Compound & Space group & System & lab value & Functional & Remark & Theoretical E$_{g}$ [eV] \\
\hline
PtCu5 & P2/m & on the lattice of PtNi5 & - & LDA (VWN) & - & 0.00 \\
diamond-cubic Ge & - & at 1.5 GPa & - & HSE06 & - & 0.98 \\
trigonal Ga$_{7}$AlP$_{8}$ & P3m1 & -2% biaxial strain in the (0001) plane & - & HSE06@PBE & - & 1.99 \\
rhombohedral Ga$_{2}$SeS & R3m & at 6 GPa & - & PBE+D3(BJ) & - & 0.80 \\
tetragonal FeCo$_{2}$Ni & P4mm & on the lattice of FeCo2Pd & - & revPBE & - & 0.00 \\
tetragonal LaBeSbO & P4/nmm & - & - & B3LYP & - & 1.65 \\
InGa2PAs2 & Imm2 & - & - & LDA & doubtful: the gap is so narrow that the bands may be crossed or inverted & 0.03 \\
trigonal SnO$_{2}$ & P3$_{2}$21 & - & SnO2 (phase not stated): band gap = 3.5 eV (approximate value, undoped n-type) & HSE06 & - & 3.43 \\
InGaAs2 & Amm2 & - & Ga0.5In0.5As (alloy): band gap = 0.8 eV (polycrystal, 100 K, direct, n = 5e16 to 2.5e18 cm-3, photoconductivity) & PBE+rVV10L & - & 0.00 \\
ZB InP & - & -1% biaxial strain in the (001) plane & unstrained InP (zinc blende, F-43m): band gap = 1.34 eV (300 K) & HSE06@PBE & - & 1.13 \\
orthorhombic NbWMo$_{2}$Se$_{8}$ & Pmm2 & +1.6% biaxial strain in the (010) plane & - & PBE+D3(BJ) & - & 0.00 \\
rhombohedral CaSc$_{2}$HfO$_{6}$ & R32 & - & - & PBE & - & 2.90 \\
LiNbO3-type MgTiO$_{3}$ & R3c & - & MgTiO3 (geikielite, R-3): band gap = 3.7 eV & SCAN & - & 3.91 \\
rhombohedral Mn$_{2}$SeTe & R3m & spins alternating (0001) planes & Mn2SeTe (alloy, P63mc): band gap = 2.7 eV (film, UV-visible optical transmission) & HSEsol & - & 1.44 \\
TiSSe & - & sheet, on the lattice of ReSSe & - & PBE & - & 0.00 \\
tetragonal PbSn$_{2}$O$_{3}$ & P4/nmm & - & - & LDA & - & 0.41 \\
PbHfO2F2 & R3m & - & - & HSE06@PBE & - & 4.60 \\
cubic GaAl$_{3}$N$_{4}$ & P-43m & +1.6% biaxial strain in the (001) plane, other dimensions held & Al0.75Ga0.25N (alloy, wurtzite, P63mc): band gap = 5.25 eV (film, 300 K, deep-UV photoluminescence) & HSE06@PBE & - & 4.50 \\
monoclinic YGaAlN$_{3}$ & Cm & -0.75% uniaxial strain along [001] & - & PBEsol & - & 2.28 \\
KAuCl2 & Amm2 & - & - & PBE & - & 0.00 \\
YTaO4 & P21/c & - & YTaO4 (P2/c): optical gap = 5.1 eV (at an unstated temperature, from absorption and luminescence, on a powder) & AM05 & - & 2.72 \\
monoclinic CdSiO$_{3}$ & C2/m & -3% biaxial strain in the (100) plane & unstrained CdSiO3 (P21/c): band gap = 5.1 eV (powder, 10 K, synchrotron UV-VUV luminescence excitation edge) & HSE06@PBE & - & 3.80 \\
hexagonal SiO$_{2}$ & P6$_{2}$22 & +3% biaxial strain in the (0001) plane & unstrained SiO2 (quartz, P3121): band gap = 9.0 eV (approximate) & PBE0@PBE & - & 8.08 \\
tetragonal LaYAl$_{2}$O$_{6}$ & P4/mmm & - & - & HSE06 & - & 4.61 \\